Simulation summary

compound	symmetry	system	theory	remark	total magnetic moment per atom [μB/atom]	measured
LaMoO$_4$	No. 141	-	r2SCAN	-	0.17	-
CrSn2	P6222	+1.5% biaxial strain in the (0001) plane, other dimensions held	optB88-vdW	-	0.84	-
MnAl	No. 123	uniaxial [001] strain of -0.75%	LDA	-	1.02	-
Fe$_5$Ge	No. 65	-	r2SCAN	-	2.17	-
RhNiCu$_5$	No. 8	-	HSE06	-	0.09	-
CuRuBr6	C2/m	-	rev-vdW-DF2	-	0.12	-
Ca$_2$CrNbO$_6$	No. 12	-	HSE06	-	0.30	-
TiFe$_6$Ge$_4$Si$_2$	No. 191	-	LDA	-	0.00	-
NiMn$_2$S$_4$	No. 12	-	WC	not the ground state	0.32	-
Rb$_2$CoF$_6$	No. 225	-	LDA	-	0.11	-
Ir$_2$Co$_3$Ag	No. 156	-	r2SCAN	-	1.16	-
Fe$_2$CoPd	No. 65	(001) in-plane biaxial strain of +1.5%	PBEsol	-	1.88	-
MnGaGe	No. 129	AFM, alternating (100) planes	r2SCAN	-	0.00	MnGaGe (P4/nmm): saturation moment per atom = 0.5533 μB (4.2 K, saturation magnetization)
CrAsSiO	No. 59	udud magnetic order	r2SCAN	-	0.00	-
Co$_3$Rh$_5$	No. 123	-	PBEsol	-	0.65	-
USb$_2$	No. 129	-	PBEsol+SOC	not the ground state	0.45	-